Computed values

tetragonal PtNiAl₂ (I4/mmm), neutral nickel-on-aluminum antisite (Ni_Al) (site 2 of 2), 32-atom cell, μ_i = μ_i(pure element) by r2SCAN -> ΔE_f 1.37 eV
CuAl (P4/mmm), (110) surface, 8.2 Å film by PET-OMat-S (machine-learned potential) -> surface energy per unit area 1.22 J/m2
zincblende FeN, cobalt incorporated on the iron sublattice (Co_Fe), site fraction 1/16 by r2SCAN+rVV10 (remark: doubtful) -> ΔE_sub 0.09 eV
hexagonal diamond Si (P6₃/mmc), (0001) facet, slab thickness 15.8 Å, H-passivated by HSE06@PBE -> VBM depth below vacuum 4.81 eV
rhombohedral AlBN₂ (R3m) by r2SCAN -> V/N 8.2 Å3/atom
orthorhombic SnSi₂ (Imma), (100) facet, slab thickness 6.1 Å, H-passivated by r2SCAN -> γ (relative to bulk and molecular H₂) 0.149 J/m2
InGaPAs (Pm), Ge substituting for As (site 2 of 3), 1 in 6 by PET-MAD-S 1.6 (machine-learned potential) -> ΔE_sub 1.28 eV
TaSiC2 (P63mc) by PBEsol -> min. optical phonon freq. at Γ (imag. as negative) 54.10 cm-1
NaBeAs (P63/mmc), (11-20) surface, 7.6 Å film by PBEsol -> surface energy per unit area 0.93 J/m2
4H-Ge, (0001) facet, slab thickness 13.4 Å, H-passivated by r2SCAN -> centre-to-centre vertical distance between the film's highest and lowest atoms other than hydrogen 10.58 Å, minimum pair distance r_min (H atoms omitted) 2.441 Å
orthorhombic MgGeN₂ (Pna2₁), carbon incorporated on the nitrogen sublattice (C_N) (site 1 of 2), site fraction 1/16 by HSE06@PBE -> calculated max. energy gap near E_F 1.841 eV, calculated energy of the lowest unoccupied state relative to the highest occupied state 1.747 eV, net spin magnetic moment per cell 1 μB, largest single-site spin moment (m_max) 0.212 μB; vs experimental value: MgGeN2 (Pna21): band gap = 4.28 eV (film, optical transmittance)
tetragonal Bi₂TaNb₃Ge₄Sb₂ (I4mm) by PBEsol -> V/N 19.3 Å3/atom